Simulation summary

Q: What does DFT-r2SCAN give for rhombohedral Ag3TmCl6 (space group #148)?
A: The density is 4.73 g/cm³ and the energy above competing phases is 11 meV/atom.

Q: What does DFT-r2SCAN give for Na$_3$TaO$_4$ (space group I-43m)?
A: The formation energy is -2.52 eV per atom.

Task: estimate the r2SCAN+U result for MgV4O10 (space group P-1).
Answer: bulk modulus 73 GPa

Q: What does DFT-r2SCAN give for ordered Ba$_{0.25}$Ca$_{0.75}$Mg$_2$N$_2$ (01-11) (space group P-3m1)?
A: The surface energy is 0.94 J/m².

Q: What does DFT-r2SCAN give for YCr4C4 (space group I4/m)?
A: The shear modulus is 108 GPa and the Young's modulus is 275 GPa.

Task: estimate the DFT-r2SCAN result for CaPt2In7 (space group I4/mmm).
Answer: density 8.85 g/cm³, energy above competing phases 5 meV/atom, cohesive energy 3.56 eV/atom and states at Fermi level 0.30 per eV per atom

Task: estimate the r2SCAN+rVV10 result for CaYGaSe$_4$ (101) (space group Pnma).
Answer: surface energy 0.62 J/m²

Task: estimate the DFT-PBEsol result for Hf$_2$TaWC$_4$ (space group P6$_3$/mmc).
Answer: shear modulus 213 GPa and Young's modulus 519 GPa

Task: estimate the r2SCAN+U result for AlTi$_{15}$O$_{32}$ (space group Fmmm).
Answer: volume 10.4 Å³ per atom

Task: estimate the r2SCAN+U result for Zn$_2$Fe$_3$RhO$_8$ (space group Cm).
Answer: calculated least direct gap 1.35 eV and calculated band gap with spin-orbit coupling 1.31 eV

Q: What does DD-r2SCANH with spin-orbit coupling give for ordered BaZr$_{0.5}$Ti$_{0.5}$S$_3$ (space group Cm)?
A: The calculated band gap is 1.04 eV.

Q: What does DFT-HSE06 give for LaBi$_{11}$AuTa$_3$O$_{28}$ (space group P1)?
A: The volume is 14.9 Å³ per atom.

Task: estimate the DFT-HSE06 result for AuAl$_7$W$_{12}$O$_{48}$ (space group P1).
Answer: calculated band gap 3.04 eV

Task: estimate the DFT-HSE06 result for K$_3$DySc$_2$O$_6$ (space group I-42d) (remark: 4f levels left out).
Answer: calculated least direct gap 4.89 eV and calculated band gap with spin-orbit coupling 4.88 eV

Task: estimate the r2SCAN+rVV10 result for the (1-10) surface of La12W4O25Cl10 (space group P1) (remark: may be polar).
Answer: surface energy 0.78 J/m²

Q: What does DFT-HSE06 give for TeO$_3$ (space group Im-3)?
A: The calculated band gap is 2.77 eV.
Measurements on TeO3 (VF3-type rhombohedral (phase I, beta-TeO3), R-3c) find a band gap of 3.25 eV (powder).